Calculated properties

| compound | symmetry | system | method | remark | result | measured |
|---|---|---|---|---|---|---|
| NbBiBr | No. 156 | - | PBE+D3(BJ) | - | heat of formation -0.33 eV atom⁻¹ | - |
| spinel cadmium indate | - | - | r2SCAN+D4 | without LO-TO splitting | highest-frequency Γ mode without LO–TO splitting 609 cm-1 | - |
| Al$_3$As$_2$P | No. 156 | - | LDA | - | directionally averaged hole effective mass (harmonic mean) 0.278 m0; Hill shear modulus 43.10 GPa; modulus of elasticity (Hill average) 109.7 GPa; elastic constant C$_{11}$ 146.3 GPa; elastic constant C$_{12}$ 51.98 GPa | - |
| NbMn$_2$Al | No. 225 | - | r2SCAN | - | density of states within about 0.2 eV of the Fermi energy 0.556 states/eV per atom; Fermi velocity averaged over the Fermi surface 2.983 10⁵ m/s; DOS spin polarization near E$_F$ 36.30 %; largest atomic spin magnetic moment 2.634 μ_B | - |
| PbBi$_2$HfO$_6$ | No. 146 | - | LDA | doubtful | electron effective mass 0.81 m0 | - |
| rocksalt barium oxide | No. 225 | - | PET-MAD-S 1.6+D3(BJ) (machine-learned potential) | without LO-TO splitting | highest-frequency Γ mode without LO–TO splitting 125 cm-1 | highest zone-centre phonon 146 cm⁻¹ (infrared TO mode) |
| Al$_3$P$_2$As | No. 156 | uniaxial strain ε = +0.75% along [0001] | PBE0 | - | theoretical E$_g$^dir 3.972 eV | - |
| TiWC | No. 156 | - | SevenNet-0 (machine-learned potential) | - | heat of formation -0.56 eV atom⁻¹ | - |
| Zn4SnSiO8 | F-43m | - | rigid-ion Morse (force field) | without LO-TO splitting | highest-frequency Γ mode without LO–TO splitting 918 cm-1 | - |
| Li$_2$ScSbS$_4$ | No. 12 | - | LDA | - | electron effective mass 0.85 m0 | - |
| Ti$_4$SSe$_7$ | No. 156 | - | GFN1-xTB (tight binding) | doubtful: it relaxed to a cell whose proportions differ from the given one's by over 8% | mean atomic volume 19.0 Å^3/atom | - |
| tetragonal yttrium oxychloride | - | - | PBE | - | heat of formation -3.10 eV atom⁻¹ | formation enthalpy -1020 kJ/mol, or -3.53 eV/atom (powder, 298 K, oxide melt drop solution calorimetry) |
| Co$_3$Pt$_3$Ni$_2$ | No. 160 | - | r2SCAN | doubtful: it includes the strain energy of another functional's geometry | heat of formation 0.01 eV atom⁻¹ | - |
| SnZnSe2 | P-6m2 | - | r2SCAN+rVV10+SOC | - | directionally averaged hole effective mass (harmonic mean) 0.393 m0 | - |
| W$_3$MoS$_5$Se$_3$ | No. 156 | - | optB88-vdW | doubtful: it includes the strain energy of another functional's geometry | heat of formation -0.85 eV atom⁻¹ | - |
| KNaH2S2 | Pm | -1% biaxial strain in the (001) plane | r2SCAN | - | theoretical energy band gap 3.67 eV | - |
| Pb$_5$Sn$_5$S$_6$Te$_4$ | No. 8 | (100) biaxial strain, ε = -1.2% | PBEsol | - | strain energy per atom 3.009 meV atom⁻¹; ⟨σ$_∥$⟩ (tension positive) -1.431 GPa | - |
| PdNiZn$_2$ | No. 123 | uniaxial strain ε = +0.8% along [110] | PBE | - | theoretical energy band gap 0.00 eV | - |
| La$_3$Al | No. 221 | - | PBE | - | calculated density 5.950 g/cc; average nearest-neighbor distance 3.524 Å; cell parameter a 4.984 Å; average Al-site bond length (12 nearest neighbors) 3.524 Å | density 5.576 g/cm³ (cubic, X-ray density), a = 5.093 Å (Cu3Au type) |
| Mo$_6$C$_5$ | No. 12 | - | SCAN | - | density of states within about 0.4 eV of the Fermi energy 0.413 states/eV per atom | - |
| Cs4HfZrI12 | R-3m | -1% biaxial strain in the (10-10) plane | PET-OMat-S (machine-learned potential) | - | mean atomic volume 47.6 Å^3/atom | - |
| cubic perovskite lithium barium hydride | - | - | PBE+D4 | - | theoretical E$_g$^dir 2.622 eV | - |
| Na$_3$SbAs$_2$I$_2$ | No. 42 | - | PET-OMAD-S (machine-learned potential) | doubtful: it relaxed to a cell whose proportions differ from the given one's by over 8%; without LO-TO splitting | highest-frequency Γ mode without LO–TO splitting 259 cm-1 | - |
| LaNbO$_4$ (lanthanum niobate) | No. 13 | - | PBEsol | - | heat of formation -3.21 eV atom⁻¹ | - |
| SnSb$_2$O$_6$ | No. 146 | uniaxial strain ε = +1.5% along [11$\bar{2}$0] | LDA | - | electron effective mass 1.36 m0 | - |
| Li2Zn2InSb | R3m | - | vdW-DF | - | mean atomic volume 22.4 Å^3/atom | - |
| SnSSe | No. 160 | - | PBE | - | mean atomic volume 26.3 Å^3/atom | - |
| LuScSi$_2$O$_7$ | No. 5 | at p = 2 GPa | vdW-DF-cx | - | mean atomic volume 11.8 Å^3/atom | - |
| Sn2STe | Cm | -3% uniaxial strain along [100], other dimensions held | PET-MAD-S 1.6 (machine-learned potential) | - | strain energy per atom 3.524 meV atom⁻¹; uniaxial tensile stress (negative in compression) -1.322 GPa | - |
| SnGe$_2$ | No. 191 | - | MACE-MPA-0 (machine-learned potential) | - | incompressibility 58 GPa | - |
| alpha-quartz silica | - | uniaxial strain ε = +2.25% along [0001] | PBE | - | theoretical E$_g$^dir 6.017 eV | unstrained SiO2 (P42/mnm): optical gap 8.75 eV (single crystal, 290 K, optical absorption threshold) |
| Al$_2$MnCu | No. 123 | - | PBE | - | cell parameter a 2.811 Å; c lattice constant 6.695 Å; calculated density 5.414 g/cc; average nearest-neighbor distance 2.594 Å | - |